According to v2-sregTM, trigonal PtPdSb2(10-10) (space group P-3m1, trigonal) (3.6 Å film) has a density of states within about 0.2 eV of the Fermi level of 0.865 states/eV per atom. According to AM05, tetragonal AlY8(101) (space group I4/mmm, tetragonal) (8.7 Å film) has a density of states within about 0.2 eV of the Fermi level of 1.658 states/eV per atom. At the OFR2 level, monoclinic ordered In0.6Al0.4P (space group C2/m, monoclinic) shows a density of states within about 0.2 eV of the Fermi level of 0.456 states/eV per atom. At the r2SCAN meta-GGA level, a neutral V_In center in trigonal In3Rh2Hf3 (space group P31m, trigonal) (48-atom cell) shows a mean outward shift of the defect site's first shell of neighbours of -0.008 Å and a largest shift of a host atom of 0.084 Å. According to MACE-MPA-0 (machine-learned potential), orthorhombic RuB2 (space group Pmmn, orthorhombic) has a bulk modulus of 302 GPa. In the lab, RuB2 (Pmmn) shows a bulk modulus of 281 GPa (X-ray diffraction under pressure). According to PBEsol+DMFT, cubic AlWTi2(110) (space group Fm-3m, cubic) (4.5 Å film) has a calculated band gap of 0.00 eV. At the SOGGA level, tetragonal Ni4Ta3(100) (space group I4/mmm, tetragonal) (4.7 Å film) (remark: doubtful: it includes the strain energy of another functional's geometry) shows a surface energy of 3.33 J/m². According to GGA-PBEsol, a neutral V_B center in tetragonal W3B2 (space group P4/mbm, tetragonal) (30-atom cell, W-rich) has a formation energy of 0.40 eV. According to MACE-MPA-0 (machine-learned potential), rhombohedral BiSnAg (space group R-3m, rhombohedral) (remark: without LO-TO splitting) has a highest zone-center phonon frequency of 140 cm⁻¹. At the SevenNet-0+D3(BJ) (machine-learned potential) level, monoclinic In6TeSeF14 (space group Cm, monoclinic) shows a formation energy of -2.05 eV per atom. According to OFR2, orthorhombic RuLiO2 (space group Pnnm, orthorhombic) has a density of states within about 0.4 eV of the Fermi level of 0.468 states/eV per atom. According to r2SCAN+D3(BJ)-ATM, a two-dimensional (2D) nanosheet of monoclinic BiSb3Se4Te2 (space group Cm, monoclinic) (3 layers) has a calculated smallest direct gap of 0.824 eV. At the r2SCAN meta-GGA level, CoCu2Al3 (space group P3m1) shows a formation energy of -0.10 eV per atom. At the vdW-DF-C09 level, tetragonal CoMoTa2(110) (space group P4/mmm, tetragonal) (8.9 Å film) (remark: doubtful: it includes the strain energy of another functional's geometry) shows a surface energy of 3.03 J/m². According to r2SCAN meta-GGA, trigonal Rh2RuZr3(10-10) (space group P-3m1, trigonal) (15.9 Å film) has a density of states within about 0.2 eV of the Fermi level of 0.730 states/eV per atom. According to r2SCAN meta-GGA, orthorhombic Sn3GaRh4Ca2 (space group C222, orthorhombic) has a lattice constant a of 6.209 Å, a lattice constant b of 6.210 Å and a lattice constant c of 10.66 Å. At the HSE06 hybrid DFT level, a (100)-oriented film of PdZr2H2 (about 8 Å thick, with Br for the outermost H) shows a density of states within about 0.2 eV of the Fermi level of 0.502 states/eV per atom. According to HSE06 hybrid DFT, a (110)-oriented film of Al3AuRu2 (about 11 Å thick (on the ordered crystal's own axes), with Ga for the outermost Al) has a work function of 4.71 eV. According to HISS, a neutral H_i center in monoclinic NbCaSi2O7 (space group C2, monoclinic) (33-atom cell) has a density of states within about 0.4 eV of the Fermi level of 0.247 states/eV per atom. According to SevenNet-0 (machine-learned potential), a Mn_Ag center in stannite-type SnZnAg2S4 (1 in 8) has a substitution energy of -0.86 eV. According to r2SCAN meta-GGA, a C_N center (site 1 of 4) in monoclinic ordered Hf0.625Zr0.375N (space group P2/m, monoclinic) (6.25% C) has a lattice constant a of 5.589 Å, a lattice constant b of 3.212 Å, a lattice constant c of 10.66 Å, a mean distance from the doped site to its 6 nearest neighbours of 2.257 Å and a change in volume per atom of 0.535 %. At the r2SCAN+rVV10+SOC level, a Mg_Hf center in tetragonal Ni2HfSi2 (space group I4/mmm, tetragonal) (1 in 5) shows a density of states within about 0.4 eV of the Fermi level of 0.521 states/eV per atom. At the GGA-PBEsol level, a neutral In_i center in hexagonal In2RhY6 (space group P-62m, hexagonal) (27-atom cell) shows a density of states within about 0.4 eV of the Fermi level of 1.107 states/eV per atom. At the rev-vdW-DF2 level, the (001) facet of powellite (MoCaO4) (5.7 Å film) shows an electron affinity of 3.91 eV. At the SevenNet-l3i5+D3(BJ) (machine-learned potential) level, tetragonal AuK5I4(110) (space group I4/mmm, tetragonal) (13.9 Å film) shows a surface energy of 0.16 J/m². According to r2SCAN meta-GGA, a neutral Nb-on-Sr antisite (site 2 of 2) in Sr3NbFe2O9 (space group P-3m1) (45-atom cell) has a density of states within about 0.4 eV of the Fermi level of 0.070 states/eV per atom, a spin polarisation near the Fermi level of -30.60 %, a net spin moment of the cell of 30 μB and a largest spin moment on one atom of 4.073 μB. According to r2SCAN meta-GGA, D019 Al3Y has a density of states within about 0.4 eV of the Fermi level of 0.307 states/eV per atom. At the PBEsol+DMFT level, LaNiO2 (space group P4/mmm) shows a largest lasting moment of a d shell in the paramagnet of 0.808 μB and a largest instantaneous moment of a d shell of 1.082 μB. At the TM level, La3AuS6 (space group P-1) shows a calculated widest gap near the Fermi level of 1.059 eV and a calculated gap between filled and empty levels of 1.059 eV. According to EV93, monoclinic Zn3Cd3S4Se2 (space group C2, monoclinic) has a calculated smallest direct gap of 1.892 eV. At the HSE06+D3(BJ) level, 2H-NbS2 (space group P63/mmc, hexagonal) shows a density of states within about 0.4 eV of the Fermi level of 0.628 states/eV per atom. At the PET-OMAD-S+D3(BJ) (machine-learned potential) level, monoclinic ScSbSe3 (space group P21/m, monoclinic) shows a volume of 24.1 Å³ per atom.